Calculated properties

1. orthorhombic GaIn₄Sb₅ [Imm2], +3.6% shear strain between [010] and [100]: PET-MAD-S 1.6 (machine-learned potential) energy relative to the unstrained cell 1.906 meV/atom, shear stress 0.513 GPa
2. S₄SnZr, ultrathin sheet, +2.4% uniaxial strain in its plane, at right angles to a shortest lattice vector: r2SCAN meta-GGA lowest optical phonon at the zone centre (negative if imaginary) 44.04 cm⁻¹
3. Bi2FeAlO6 [C2/m], at 2 GPa: DFT (PBEsol) (remark: doubtful) net magnetic moment 0.25 μB/atom
4. tetragonal C₂Cd₂Co₃Ni₃ [P4mm], +0.5% biaxial strain in the (110) plane: DFT (PBE) computed band gap 0.00 eV
5. monoclinic CdCoTe₂ [Cm]: DFT (PBEsol) density 6.359 g/cm³, mean distance to the nearest neighbour 2.557 Å, lattice constant a 7.284 Å, lattice constant b 4.297 Å, lattice constant c 7.482 Å, β of the conventional cell 107.9 °
6. monoclinic Mo₃S₈W [Cm], +2% uniaxial strain along [010], other dimensions held: PBE+D3(BJ) energy relative to the unstrained cell 4.643 meV/atom, uniaxial stress, positive in tension 4.430 GPa
7. monoclinic Co₃Ru [C2/m]: DFT-LDA density of states within about 0.2 eV of the Fermi level 1.643 states/eV per atom, mean Fermi velocity 2.493 10⁵ m/s, spin polarisation near the Fermi level -9.69 %, largest spin moment on one atom 1.026 μB
8. rhombohedral HfMoNa₂O₆ [R3], +1% uniaxial strain along [1-100]: DFT (PBE) computed smallest direct gap 1.728 eV
9. rhombohedral BiCr₃Li₄O₈ [R3̄m]: PBE+U formation energy -2.12 eV/atom
10. Ru4Pt2NiAl7 [P4mm], at 2 GPa: DFT (PBEsol) volume 13.1 Å³/atom
11. cubic Ga₇Pt₃ [Im3̄m]: DFT (PBEsol) (remark: doubtful: it includes the strain energy of another functional's geometry) formation energy -0.50 eV/atom
12. zincblende AlAs [F4̄3m]: PET-OMAD-S+D3(BJ) (machine-learned potential) volume 22.2 Å³/atom; vs observed: volume = 22.67 Å³/atom (diffraction)